monoclinic C₂Na₂ in P2₁/c / r2SCAN / formation energy from the elements 0.12 eV per atom; vs experiment: C2Na2 (I41/acd): formation enthalpy = 17.16 kJ/mol, or 0.04446 eV/atom (298 K)
monoclinic Mg₃Rh in C2/m / r2SCAN / crystallographic density Dx 4.08 g cm⁻³ / ΔE vs. competing phases 28 meV atom⁻¹ / cohesive energy of the solid 2.96 eV per atom / electronic density of states at the Fermi level N(EF) 0.37 per eV per atom
orthorhombic LaNO₂Tc in Pmc2₁ / r2SCAN / V/N 12.6 Å3/atom
tetragonal Mg₂Si in I4/mmm / PBE / crystallographic density Dx 2.19 g cm⁻³ / ΔE vs. competing phases 235 meV atom⁻¹ / cohesive energy of the solid 2.44 eV per atom / electronic density of states at the Fermi level N(EF) 0.38 per eV per atom; vs experiment: Mg2Si (Fm-3m): density = 1.95 g/cm³
anatase O₂Ti in I4₁/amd / PBE / V/N 11.7 Å3/atom; vs experiment: volume = 11.35 Å³/atom (298 K, diffraction)
trigonal C₂PtRb₂ in P3̄m1 / r²SCAN+rVV10 / formation energy from the elements -0.13 eV per atom
LiCuMnSe2 in P21/m / r2SCAN / formation energy from the elements -0.83 eV per atom
cubic Al₂COTi₆ in Fm3̄m / r2SCAN / magnetization M 0.00 μB per atom
NbRhB in P-62m / r2SCAN / formation energy from the elements -0.58 eV per atom
tetragonal Ge₂MnOsTh in I4̄m2 / r2SCAN / magnetization M 0.00 μB per atom
tetragonal Al₂MgTe₄ in I4̄ / HSE06 / calculated band gap 2.93 eV
monoclinic FGaO₄S in C2/c / r²SCAN+rVV10 / formation energy from the elements -1.92 eV per atom